Calculations on PtCa₂O₄ (100) (space group Pbam, No. 55) (14.3 Å thin film) with DFT (r2SCAN) yield a theoretical lowest direct band-gap energy E_dir of 0.887 eV.
With HSEsol, we obtain for Ru₂SrO₆ (112̄0) (space group P3̄1m, No. 162) (5.2 Å thin film) a theoretical lowest direct band-gap energy E_dir of 0.911 eV. Measurements on bulk Ru2SrO6 (P-31m) find a band gap of 0.4 eV (single crystal, 10 K, Ru L3 RIXS).
With hybrid DFT (HSE06), we obtain for PdRa₂O₃ (001) (space group Immm, No. 71) (20.2 Å thin film) a theoretical lowest direct band-gap energy E_dir of 2.007 eV.
Calculations on monoclinic GeO₂ with HISS yield a theoretical lowest direct band-gap energy E_dir of 5.372 eV. As measured, GeO2 (rutile, P42/mnm) has a band gap of 4.68 eV.